Computed values

Cr<sub>3</sub>V<sub>3</sub>Ge<sub>2</sub> (Pmm2, #25) ([010]–[001] shear strain: +1.5%) was studied in PBEsol, where its DOS within ~0.2 eV of E<sub>F</sub> equals 0.475 states/eV per atom, its strain energy equals 1.036 meV per atom and its shearing stress equals 1.805 GPa.

Within PBE0, SiO<sub>2</sub> (silica) (C2/m, #12) is found to have a theoretical direct gap E<sub>g</sub>,dir of 8.914 eV. In experiments on SiO2 (P42/mnm), the optical gap is 8.75 eV (single crystal, 290 K, optical absorption threshold).

TiVCr2N4 (Pm) was studied in MACE-MPA-0 (machine-learned potential), where its E<sub>form</sub> equals -0.9 eV/atom.

HgMgNa<sub>2</sub>F<sub>6</sub> (R3, #146) (ordered R3 structure with 77% unlike-atom pairs) was studied in B3LYP (remark: doubtful: it includes the strain energy of another functional's geometry), where its relative energy vs. the R3 ordering with 100% heteroatomic pairs equals 0.601 meV per atom.

Within r²SCAN, Ta2Si6C7Ge (R3m) is found to have a DOS within ~0.4 eV of E<sub>F</sub> of 0.193 states/eV per atom.

Within PBEsol, Pd<sub>3</sub>Rh<sub>2</sub>Fe<sub>2</sub> (R3m, #160) is found to have a net magnetization of 0.9 μ_B/atom.

Within rev-vdW-DF2, CrMo2O8 (P-3m1) is found to have a reflectance at 589 nm of 20.89 %, a RI at 589 nm of 2.580, an optical constant k at λ = 589 nm of 0.479, a RI at 193 nm of 1.761 and an optical constant k at λ = 193 nm of 1.247.

Within r²SCAN, Zn<sub>3</sub>MgSe<sub>4</sub> (Cc, #9) is found to have an atomic volume of 24 A^3/atom.

Within r²SCAN, Ga<sub>3</sub>As<sub>2</sub>Se (P-3m1, #164) is found to have an E<sub>form</sub> of -0.2 eV/atom.

Ga<sub>2</sub>GeO<sub>5</sub> (C2/c, #15) was studied in PBEsol, where its E<sub>form</sub> equals -1.8 eV/atom.

In<sub>6</sub>As<sub>5</sub>Sb (P3m1, #156) was studied in GFN1-xTB (tight binding), where its atomic volume equals 29 A^3/atom.

ZnCuBaGe<sub>2</sub> (I-4m2, #119) was studied in r²SCAN, where its E<sub>form</sub> equals -0.4 eV/atom.

Within HSE06, Si<sub>2</sub>S<sub>3</sub> (R-3, #148) is found to have a theoretical direct gap E<sub>g</sub>,dir of 1.523 eV.

CoCu2AuIn2 (P-4m2) was studied in MACE-MPA-0 (machine-learned potential) (remark: without LO-TO splitting), where its top zone-centre optical mode equals 175 cm-1.

Within r²SCAN, NbIr2 (Fd-3m) is found to have an atomic volume of 16 A^3/atom.

Within LDA, LaAsO<sub>3</sub> (R3m, #160) (remark: doubtful: it relaxed to a cell whose proportions differ from the given one's by over 8%) is found to have an E<sub>form</sub> of -2.6 eV/atom.